DFT results

According to DFT-r2SCAN, AgGaTeSe [I2_12_12_1] has a largest eigenvalue of κ_lat (r2SCAN, phonon BTE, T = 300 K) of 0.77 W/(m·K). According to DFT-r2SCAN, In6S7 [P21/m] has a volumetric mass density of 4.98 g/cm³, an E_compound − E_competing phases of 23 meV/atom and a cohesive energy of 3.40 eV/atom. According to DFT-r2SCAN, CaScTl [P63/mmc] has a magnetic moment of 0.0 μB/atom. According to DFT-r2SCAN, AlB2-type MnB2 [P6/mmm] has a maximum on-site magnetic moment of 2.92 Bohr magnetons, a magnetization of 0.00 T, an unsigned degree of spin polarisation at EF of 0.00 % and an energetic preference for ferromagnetism over the lowest-lying alternative ordering of -209 meV per magnetic atom. In experiments on it, the ordered moment is 2.6 μB (powder, for Mn, neutron diffraction) and the saturation moment per atom is 0.0833 μB (AlB2 type, bulk magnetic measurements).